DFT-PBEsol run on lithium osmate [No. 167], -1.5% isotropic strain within the (10-10) plane finished: lattice constant c = 12.82 Å, crystal density = 8.485 g/cm3, mean NN distance = 1.897 Å, minimum first-shell coordination distance d_min of Li = 1.883 Å, d_max from Li to its first coordination shell = 1.894 Å, perpendicular strain ε⊥ along the (10-10) normal = 1.408 %; vs measured: unstrained LiOsO3 (centrosymmetric R-3c): a = 5.07, c = 13.224 Å (300 K, neutron diffraction)
SevenNet-l3i5 (machine-learned potential) run on YAgSb2 [No. 129] finished: ΔEf = -0.63 eV/atom
PET-OMat-S (machine-learned potential) run on face-centered cubic cobalt metal, +2.4% isotropic strain within the (001) plane finished: volume = 11.1 Å³/atom; vs measured: unstrained Co (Fm-3m): volume 11.13 Å³/atom (291 K, diffraction)
PET-OMat-S (machine-learned potential) run on TiSiC2 [No. 115] finished: volume = 12.0 Å³/atom
DFT-r2SCAN run on LaBi2O4Cl [No. 123], +1.5% [110]/[001] shear strain (remark: without LO-TO splitting) finished: top zone-centre optical mode = 517 cm-1
PET-MAD-S 1.6 (machine-learned potential) run on NbSiC2 [No. 186] finished: volume = 12.3 Å³/atom
rev-vdW-DF2 run on Mo2Co [No. 225], under 16 GPa pressure finished: volume = 14.5 Å³/atom
rigid-ion Morse (force field) run on BaSrZr2O6 [No. 44] finished: volume = 14.5 Å³/atom